{"formula": "HfNbB2", "sg": "R-3m", "xc": "PBEsol", "lowest optical-branch frequency at the BZ center (negative for an imaginary mode) [cm^-1]": 187.1, "phonon-limited basal-plane resistivity at 300 K [uOhm cm]": 8.049, "c-axis ρ_e-ph at 300 K [uOhm cm]": 8.397, "dimensionless electron–phonon coupling λ_el-ph": 0.311, "average distance an electron travels between collisions at 300 K [nm]": 12.87}
{"formula": "rock-salt ScSb", "sg": "Fm-3m", "xc": "PET-OMat-S (machine-learned potential)", "bulk modulus [GPa]": 64, "experimental value": "bulk modulus 58 GPa (powder, synchrotron X-ray diffraction under pressure)"}
{"formula": "TiRu2Al", "sg": "P4/mmm, No. 123", "xc": "PBE", "average volume per atom [Å3/atom]": 14.1}
{"formula": "rock-salt AgCl", "sg": "Fm-3m, No. 225", "xc": "GFN1-xTB (tight binding)", "polycrystalline longitudinal elastic wave velocity v_l [km s⁻¹]": 3.703, "v_t (polycrystal) [km s⁻¹]": 1.276, "θ_D from the mean sound velocity [K]": 154.9, "experimental value": "longitudinal speed of sound 3.132 km/s (rock salt, 293 K, Hill average of single-crystal constants, ultrasonic pulse), transverse speed of sound 1.206 km/s (rock salt, 300 K, Hill average of single-crystal constants, ultrasonic pulse), Debye temperature 183 K"}